Computed values

GGA-PBEsol predicts that ScPb2TaS6 (Fm-3m) has a formation energy of -0.81 eV per atom.
LDA gives TiSn2S2Se4 (P3m1) (+1% uniaxial strain along [11-20]) a theoretical band gap of 0.00 eV.
GGA-PBEsol gives CdAg (Pm-3m) a density of states within about 0.2 eV of the Fermi level of 0.250 states/eV per atom, a mean Fermi velocity of 14.60 10⁵ m/s, a shear modulus (Hill average) of 21.16 GPa, a Young's modulus (Hill average) of 59.21 GPa, an elastic constant C11 of 101.7 GPa and an elastic constant C12 of 96.20 GPa.
GGA-PBEsol gives ZrSiO4 (zirconium silicate) (Cmmm) a volume of 10.3 Å³ per atom. When ZrSiO4 (I41/amd) is measured, the volume is 10.90 Å³/atom (diffraction).
GGA-PBE predicts that Mo3Fe3Sn2 (Amm2) (+2.4% uniaxial strain along [001], other dimensions held) has a magnetic moment of 0.91 μB per atom.
GGA-PBEsol gives TiB (titanium monoboride) (Pnma) (+1.6% biaxial strain in the (001) plane) a volume of 10.7 Å³ per atom. Experiment gives unstrained TiB (Pnma) a volume of 10.67 Å³/atom (diffraction).
PET-OMat-S (machine-learned potential) gives Ba2PCl (R-3m) a volume of 36.4 Å³ per atom. Experiment gives Ba2PCl (R-3m) a volume of 35.15 Å³/atom (diffraction).
HSE gives a sheet of HfZrSe4 (remark: doubtful: the step to a band edge, which was taken from another method's bands, may not hold here) a theoretical band gap of 1.06 eV.
revPBE gives T′-La438 (+2% biaxial strain in the (001) plane, other dimensions held) a magnetic moment of 0.13 μB per atom.
HSEsol predicts that Fe2Se3O9 (P6_3/m) (+3% uniaxial strain along [0001]) (remark: not the ground state) has a magnetic moment of 0.71 μB per atom.
GGA-PBE predicts that a sheet of TaWS4 (+3.6% biaxial strain in its plane) has a theoretical band gap of 0.00 eV.
GW (G0W0 from PBE) gives ordered Hf0.5Zr0.5O2 (P-4m2) (+1.2% shear strain between [001] and [110]) a theoretical band gap of 5.92 eV.
GGA-PBEsol gives Fe3TlTe3 (P6_3/m) a volume of 21.7 Å³ per atom. Experiment gives Fe3TlTe3 (P63/m) a volume of 22.84 Å³/atom (diffraction).
PET-OMat-S (machine-learned potential) predicts that Ba2ZrSnO6 (P4/mmm) (-2% uniaxial strain along [001]) has an energy relative to the unstrained cell of 4.697 meV/atom and a uniaxial stress, positive in tension of -5.149 GPa.
PBE+D3 predicts that wurtzite gallium phosphide (-1.5% biaxial strain in the (0001) plane) has a theoretical smallest direct gap of 1.586 eV. Experiment gives GaP (wurtzite, P63mc) a band gap of 2.13 eV (nanostructure, 4 K).
LDA predicts that ordered Mg0.5Zn0.5Cl2 (C2/m) (remark: doubtful) has a hole mass (harmonic mean over directions) of 1.287 m_e.
GW (G0W0 from PBEsol) gives HfSn3O8 (I-42m) (on the lattice of HfZr3O8) a theoretical band gap of 3.06 eV.
MACE-MPA-0 (machine-learned potential) gives MgCuAl4O8 (F-43m) (remark: without LO-TO splitting) a highest zone-center phonon of 725 cm⁻¹.
optB86b-vdW predicts that TiCrN2 (P4/mmm) (-1.2% biaxial strain in the (110) plane) has a density of states within about 0.2 eV of the Fermi level of 0.392 states/eV per atom, a mean Fermi velocity of 4.869 10⁵ m/s, a spin polarisation near the Fermi level of 0.12 % and a largest spin moment on one atom of 2.237 μB.
PET-MAD-S 1.6 (machine-learned potential) gives Sc2InN3 (P-3m1) a shear modulus (Hill average) of 129.2 GPa, a Young's modulus (Hill average) of 317.0 GPa, an elastic constant C11 of 394.6 GPa, an elastic constant C12 of 101.7 GPa, an elastic constant C13 of 88.50 GPa and an elastic constant C33 of 395.4 GPa.
GGA-PBE predicts that Ge2SiN4 (P21/m) (+3% uniaxial strain along [001]) has a lattice constant a of 7.927 Å, a lattice constant b of 3.039 Å, a lattice constant c of 8.215 Å, a density of 4.479 g/cm³, a mean distance to the nearest neighbour of 1.795 Å and a shortest distance from Ge to its first shell of neighbours of 1.841 Å.
GGA-PBE gives Hf2TiC3 (P-3m1) (+1.5% biaxial strain in the (0001) plane) a lattice constant a of 3.274 Å, a lattice constant c of 7.800 Å, a density of 10.11 g/cm³, a mean distance to the nearest neighbour of 2.282 Å, a shortest distance from Ti to its first shell of neighbours of 2.248 Å and a longest distance from Ti to its first shell of neighbours of 2.248 Å.
GGA-PBE predicts that In3PSb2 (I4/mmm) (+0.8% uniaxial strain along [001]) has a density of states within about 0.2 eV of the Fermi level of 0.607 states/eV per atom, an energy relative to the unstrained cell of 0.310 meV/atom and a uniaxial stress, positive in tension of 0.486 GPa.
PBE+D3(BJ) gives VMoS2Se2 (P-6m2) a theoretical band gap of 0.00 eV.